Al4AsSb3 (I-42m)
functional: HSE06
calculated largest energy gap near the Fermi level: 1.664 eV
calculated HOMO-LUMO gap: 1.664 eV

Ge3Si (#51)
functional: HSE06
calculated largest energy gap near the Fermi level: 0.890 eV
calculated HOMO-LUMO gap: 0.890 eV

Ga3Al2B10P15 (P1), close pair
functional: LDA
calculated largest energy gap near the Fermi level: 0.645 eV
calculated HOMO-LUMO gap: 0.645 eV

Sr3NBi (#194)
functional: HSE06
calculated largest energy gap near the Fermi level: 0.845 eV
calculated HOMO-LUMO gap: 0.845 eV
measured: Sr3NBi (Pm-3m): band gap 0.89 eV (powder, diffuse reflectance)